Calculated properties

[DFT (PBEsol)] Au1 Cs1 F6 Zr1 in C2, on the lattice of CsInZrF6: calculated lowest direct bandgap = 1.761 eV
[DD-PBE0] Al4 In1 N5 in R3m: calculated lowest direct bandgap = 2.914 eV [measured: Al0.8In0.2N (alloy, P63mc): band gap 4.24 eV (film, along c, 300 K, spectroscopic ellipsometry)]
[hybrid DFT (HSE06)] Cd1 K1 Li1 Te2 in P3m1: calculated lowest direct bandgap = 1.746 eV
[HLE16] Hf2 O7 Pb2 Sr1 in I4/mmm: calculated lowest direct bandgap = 3.720 eV
[hybrid DFT (HSE06)] LaAu2InO4 in P-3m1: calculated lowest direct bandgap = 2.201 eV
[HSE12s] As1 Ba4 Bi1 Mg2 Sb2 in Pm: calculated lowest direct bandgap = 0.986 eV
[WC] FrRb3Br4 in Cmmm: calculated lowest direct bandgap = 4.037 eV
[hybrid DFT (HSE06)] Mg2 Se1 Te1 in I-42d: calculated lowest direct bandgap = 3.221 eV
[hybrid DFT (HSE06)] S2 Sr1 in I4/mcm, at 4.5 GPa: calculated lowest direct bandgap = 2.911 eV
[hybrid DFT (HSE06)] Cd2 S1 Se2 Sn1 in P3m1: calculated lowest direct bandgap = 1.871 eV, harmonic average of the effective mass of holes over crystal directions = 0.589 m_e
[r2SCAN0] Ga3 N8 Sc5 in R-3m, on the lattice of Sc5Al3N8: calculated lowest direct bandgap = 3.693 eV
[hybrid DFT (HSE06)] Br2 Ca1 Cl2 Li2 in Cmmm: calculated lowest direct bandgap = 6.004 eV, harmonic average of the effective mass of holes over crystal directions = 0.940 m_e